Compound & Space group & System & Method & Remark & Result & experiment \\
\hline
barium cobaltite (100) & No. 63 & 8.5 Å film & vdW-DF-C09 & doubtful: it includes the strain energy of another functional's geometry & surface energy 0.86 J/m² & - \\
As$_{3}$Rh$_{6}$SiSr & No. 187 & neutral Rh interstitial, 33-atom cell, from the pure elements & AM05 & doubtful: it includes the strain energy of another functional's geometry & formation energy 4.00 eV & - \\
Ta5Ru6Pt & Immm & (001) surface, 12.7 Å film & DFT (r2SCAN) & - & mean distance to the nearest neighbour 2.624 Å; distance between the film's outermost nuclei 11.05 Å; shortest distance between two atoms 2.513 Å & - \\
AlIn$_{2}$Sb$_{3}$ & No. 36 & Ge-for-Al substitution, 1 in 4 & vdW-DF2 & - & density of states within about 0.4 eV of the Fermi level 0.361 states/eV per atom & - \\
Ge$_{4}$Si$_{9}$Sn & No. 160 & neutral Ge-on-Si antisite (site 8 of 9), 42-atom cell, from the pure elements & hybrid DFT (HSE06) & doubtful: it includes the strain energy of another functional's geometry & formation energy -0.01 eV & - \\
L11 PdAg & R-3m & neutral Pd vacancy, 32-atom cell, Pd-rich & DFT (r2SCAN) & - & formation energy 1.43 eV & - \\
Al$_{4}$AsP$_{3}$ & No. 25 & Ge-for-Al substitution (next to 4 P), 1 in 16 & r2SCAN+rVV10 & doubtful: the moment doesn't fit the electron count, so bands are partly filled on this k-mesh & net spin moment of the cell 0.731 μB; largest spin moment on one atom 0.101 μB & - \\
lead tetroxide (100) & No. 55 & 17.0 Å film & DFT (PBEsol) & - & ionization energy 6.02 eV & - \\
Al$_{2}$H$_{2}$O$_{10}$SeTe & No. 5 & - & DFT (LDA) & - & electron effective mass 0.55 electron masses & - \\
nickel(II) orthosilicate spinel & - & Ir-for-Si substitution, 1 in 4 & DD-r2SCANH & doubtful & calculated widest gap near the Fermi level 1.893 eV; calculated gap between filled and empty levels 1.893 eV; net spin moment of the cell 15 μB; largest spin moment on one atom 1.715 μB & - \\
IrNi$_{3}$Se$_{8}$ & No. 164 & 2D sheet, 1 layer & rVV10 & - & formation energy -0.09 eV per atom & - \\
Cr$_{3}$Si$_{2}$Ti$_{3}$ & No. 155 & - & MS1 & doubtful: it includes the strain energy of another functional's geometry & energy of mixing from Ti3Si and Cr3Si in the Pm-3n structure 45.51 meV/atom & - \\
Ag$_{5}$Cu$_{4}$ & No. 157 & - & SCAN+rVV10 & - & density of states within about 0.4 eV of the Fermi level 0.249 states/eV per atom & - \\
Al$_{3}$Hf$_{3}$Rh$_{2}$ & No. 189 & Ge-for-Al substitution, 1 in 9 & hybrid DFT (HSE06) & - & density of states within about 0.4 eV of the Fermi level 0.341 states/eV per atom & - \\
ZrPtZn2 & F-43m & Ag substituting for Zn (next to 4 Pt and 4 Zn), 1 in 16 & BEEF-vdW & - & density of states within about 0.4 eV of the Fermi level 0.455 states/eV per atom & - \\
AlGaLi$_{2}$Te$_{4}$ & No. 7 & - & DFT (r2SCAN) & - & volume 30.1 Å³ per atom & - \\
Br$_{6}$MnV$_{2}$ & No. 12 & 2D sheet, 2 layers & r2SCAN+rVV10 & not the ground state & electron affinity 3.67 eV & - \\
GaI$_{5}$Na$_{4}$ & No. 12 & - & r2SCAN+SOC & doubtful: it includes the strain energy of another functional's geometry & formation energy -1.35 eV per atom & - \\
CrVO4-type aluminum orthophosphate & - & neutral Al vacancy defect, 48-atom cell & B3LYP & doubtful: the moment doesn't fit the electron count, so bands are partly filled on this k-mesh & calculated widest gap near the Fermi level 5.447 eV; calculated gap between filled and empty levels 0.000 eV; net spin moment of the cell 1.5 μB; largest spin moment on one atom 0.599 μB & undoped AlPO4 (phase not stated): optical gap = 8.1 eV \\
Ba$_{3}$OSi & No. 74 & - & r2SCAN+rVV10 & - & calculated gap between filled and empty levels 0.169 eV & - \\
As$_{3}$CuSn$_{2}$ & No. 9 & S-for-As substitution (site 2 of 3), 1 in 18 & PET-OMat-S (machine-learned potential) & - & substitution energy -0.03 eV & - \\
titanium trisulfide & No. 11 & Pb-for-S substitution (site 3 of 3), 1 in 24 & hybrid DFT (HSE06) & - & calculated widest gap near the Fermi level 0.407 eV; calculated gap between filled and empty levels 0.407 eV; net spin moment of the cell 2 μB; largest spin moment on one atom 0.536 μB & undoped TiS3 (P21/m): band gap = 1.07 eV (optical absorption) \\
chalcopyrite silver aluminum diselenide & - & Pb-for-Al substitution, 1 in 10 & DFT (r2SCAN) & - & substitution energy 2.30 eV & - \\
CuInSc & No. 194 & neutral In vacancy defect, 36-atom cell, from the pure elements & DFT (r2SCAN) & - & formation energy 2.25 eV & - \\